DFT results

Task: estimate the GGA-PBEsol result for HfTaTiVSi8 (Cm) (+2% uniaxial strain along [010]).
Answer: average volume per atom 14.4 Å³/atom

Task: estimate the Stillinger-Weber (force field) result for ordered HgS0.5Te0.375Se0.125 (P3m1).
Answer: average volume per atom 28.4 Å³/atom

Q: What does PET-OMat-S (machine-learned potential) give for Nb2N3 (P-3m1)?
A: The average volume per atom is 10.7 Å³/atom.

Q: What does rigid-ion Morse (force field) give for GeSi2O6 (C2)?
A: The average volume per atom is 13.7 Å³/atom.

Q: What does GGA-PBE give for CdZn2Te3 (Cm) (Cm-type order, 50% pairs of dissimilar atoms)?
A: The average volume per atom is 31.7 Å³/atom.

Task: estimate the SevenNet-l3i5 (machine-learned potential) result for Ti4PtSi3 (Pm) (under uniaxial strain of -3% in the [001] direction).
Answer: average volume per atom 15.6 Å³/atom

Q: What does GGA-PBE give for Ni3AgIn2 (I4mm)?
A: The average volume per atom is 16.5 Å³/atom.

Q: What does EAM (force field) give for W2Mo (P-3m1) (+1.5% isotropic strain within the (0001) plane)?
A: The average volume per atom is 16.2 Å³/atom.

Q: What does PET-OMat-S (machine-learned potential) give for W2Ir3Co3 (Amm2)?
A: The average volume per atom is 13.4 Å³/atom.

Task: estimate the GGA-PBEsol result for PdCrO2 (C2/m).
Answer: average volume per atom 10.8 Å³/atom

Q: What does PET-MAD-S 1.6 (machine-learned potential) give for ZrWTe8 (P422)?
A: The average volume per atom is 30.8 Å³/atom.

Q: What does PBE+D3(BJ) give for TaMoS2Se2 (P3m1) (1.5 GPa)?
A: The average volume per atom is 18.8 Å³/atom.

Q: What does r²SCAN give for In4Ga3As7 (R3m) (-1% isotropic strain within the (0001) plane)?
A: The average volume per atom is 25.6 Å³/atom.

Q: What does GGA-PBEsol give for SiWO5 (Pm) (+1% isotropic strain within the (001) plane)?
A: The average volume per atom is 13.8 Å³/atom.

Q: What does GGA-PBEsol give for Ga2NP (R-3m)?
A: The average volume per atom is 12.8 Å³/atom.

Task: estimate the LDA result for ordered Cd0.25Zn0.25Hg0.5Te (P-42m) (under uniaxial strain of +1% in the [001] direction).
Answer: average volume per atom 31.8 Å³/atom

Q: What does LDA give for CuAu-ordered GaP0.5As0.5?
A: The average volume per atom is 21.2 Å³/atom.

Task: estimate the PET-OMAD-S+D3(BJ) (machine-learned potential) result for ordered In0.5Ga1.5O3 (Cm) (+1% isotropic strain within the (001) plane).
Answer: average volume per atom 11.4 Å³/atom

Task: estimate the PET-MAD-S 1.6 (machine-learned potential) result for rock-salt ZrC (Fm-3m) (+1.6% biaxial strain in the (110) plane).
Answer: average volume per atom 13.5 Å³/atom
When unstrained ZrC (Fm-3m) is measured, the volume is 12.98 Å³/atom (298 K, diffraction).

Q: What does PBE+D3(BJ) give for HfSnS3Se (P3m1)?
A: The average volume per atom is 22.9 Å³/atom.

Q: What does GGA-PBE give for ordered In0.5Al0.5P0.5As0.5 (Pmm2)?
A: The average volume per atom is 24.8 Å³/atom.

Q: What does PW91 give for CdSnPSb (R3m)?
A: The average volume per atom is 31.8 Å³/atom.

Q: What does GGA-PBE give for AuCu3-type YIn3 (Pm-3m)?
A: The average volume per atom is 25.2 Å³/atom.
Experimentally, it has a volume of 24.33 Å³/atom (diffraction).

Task: estimate the r²SCAN result for ordered W0.5Mo0.5O3 (P4cc).
Answer: average volume per atom 13.6 Å³/atom